Calculated properties

Crystal; Space group; System; Functional; Remark; Volume per atom [Å³ per atom]; measured
TiSnS₂Se₂; P3m1; -; PBE+D3(BJ); -; 21.9; -
SrOs4Sb12; Im-3; -; r²SCAN+D3(BJ); -; 23.9; -
ordered In₀.₅Ga₀.₅Se; P3m1; -; PBE+D3(BJ); -; 26.9; -
Ca₂TiVO₆; P4/mmm; -; SevenNet-l3i5 (machine-learned potential); -; 11.6; -
FeCoSn₂; P6/mmm; biaxial ε∥ = +2.4%, (0001) plane; DFT (PBE); -; 18.2; -
NaBH₈O₇; P1̄; biaxial ε∥ = -1%, (001) plane; PBE+D3(BJ); -; 8.3; unstrained NaBH8O7 (P-1): volume 8.69 Å³/atom (diffraction)
CoAgAl2; P4/mmm; -; DFT (PBE); not the ground state; 14.0; -
BC8 Sn; -; -; WC; -; 31.2; Sn (I41/amd): volume 27.05 Å³/atom (diffraction)
In3PAs2; P3m1; -; PET-OMAD-S (machine-learned potential); -; 27.3; -
HfWO₄; Pc; biaxial ε∥ = -0.5%, (001) plane; MACE-MPA-0 (machine-learned potential); -; 11.7; -
TiCoGe₂; Pmn2₁; -; DFT (PBEsol); -; 13.9; -
CaB₆; Pm3̄m; -; WC; -; 10.1; volume 10.21 Å³/atom (diffraction)
AgLiS; Cmcm; biaxial ε∥ = +1%, (010) plane; PBE+D3(BJ); -; 17.8; -
GeBi3SbTe7; P3m1; -0.75% biaxial strain in the (0001) plane; rVV10; -; 34.1; -
Ru₉Rh; P6̄m2; biaxial ε∥ = -2.4%, (0001) plane; DFT (PBEsol); -; 12.9; -
face-centered cubic Ag; -; -; BLYP; -; 19.4; volume 17.06 Å³/atom (diffraction)
Fe₇Co; Cmmm; -; PET-OMat-S (machine-learned potential); -; 11.4; -
DyMnGe₃; P6₃/mmc; -; DFT (PBE); -; 18.0; -
ordered Cd₀.₅Hg₀.₅O; P4/mmm; +1.5% axial strain in the [100] direction; DFT (PBEsol); -; 13.7; unstrained Cd0.5Hg0.5O (C2/m): volume 15.04 Å³/atom (diffraction)
Pt10HgPbSi2; Pmmm; -1% biaxial strain in the (100) plane; DFT (PBEsol); -; 15.9; -
B2 AlIr; Pm-3m; -; LAK; -; 13.5; -
MnZnAsF; P3m1; at 6 GPa; DFT (PBEsol); -; 17.4; -
Ag₂PbGeO₄; P3̄m1; P = 4 GPa; SevenNet-l3i5 (machine-learned potential); -; 14.9; -
SnGe; P-6m2; +2% biaxial strain in the (11-20) plane; GFN1-xTB (tight binding); -; 28.9; -